Calculations on KGe2I5 in I4/mcm, tetragonal with r2SCAN+rVV10 yield an average volume per atom of 36 Å³ per atom.

Calculations on the potassium sodium palladium telluride KNaPdTe2 in Cmc21, orthorhombic (NSP calculation) with r²SCAN yield an average volume per atom of 32 Å³ per atom.

Calculations on the rubidium gold bromide RbAuBr4 in P21/c, monoclinic with r2SCAN+rVV10 yield an average volume per atom of 33 Å³ per atom. As measured, it has a volume of 33.87 Å³/atom (diffraction).

With r²SCAN, we obtain for the Lu-Sc-Ru compound Lu3Sc3Ru2 in C2, monoclinic an average volume per atom of 22 Å³ per atom.

With PBEsol, we obtain for the tantalum molybdenum hydride Ta2MoH2 in C2/m, monoclinic an average volume per atom of 11 Å³ per atom.

With r²SCAN, we obtain for the thallium barium oxide Tl2Ba2O3 in R-3m, rhombohedral an average volume per atom of 23 Å³ per atom.

With r²SCAN, we obtain for the Mg-Ni-Pt-Sn compound Mg3NiPt2Sn3 in P3m1, trigonal an average volume per atom of 20 Å³ per atom.

With r²SCAN, we obtain for KZr3C2O2 in R-3m an average volume per atom of 14 Å³ per atom.

With PBE0, we obtain for NaCON in R-3c, rhombohedral an average volume per atom of 11 Å³ per atom.

With r²SCAN, we obtain for the thorium copper germanide ThCu2Ge2 in I4/mmm, tetragonal an average volume per atom of 18 Å³ per atom.

With r2SCAN+rVV10, we obtain for IrBrCl2 in C2/m, monoclinic an average volume per atom of 23 Å³ per atom.

Calculations on FrGeCl3 in R3m, rhombohedral with r2SCAN+rVV10 yield an average volume per atom of 31 Å³ per atom.

Calculations on the Ca-Pb-Sn compound CaPb5Sn2 in I4/mmm, tetragonal with PBE yield an average volume per atom of 30 Å³ per atom.

With r2SCAN+rVV10, we obtain for KSbTe2 in P63/mmc an average volume per atom of 35 Å³ per atom.

With r2SCAN+rVV10, we obtain for SbCl5 in P63/mmc, hexagonal an average volume per atom of 31 Å³ per atom. Experimentally, it has a volume of 32.43 Å³/atom (diffraction).

Calculations on KIO3 in Cc, monoclinic with r2SCAN+rVV10 yield an average volume per atom of 17 Å³ per atom. When KIO3 (P1) is measured, the volume is 17.76 Å³/atom (diffraction).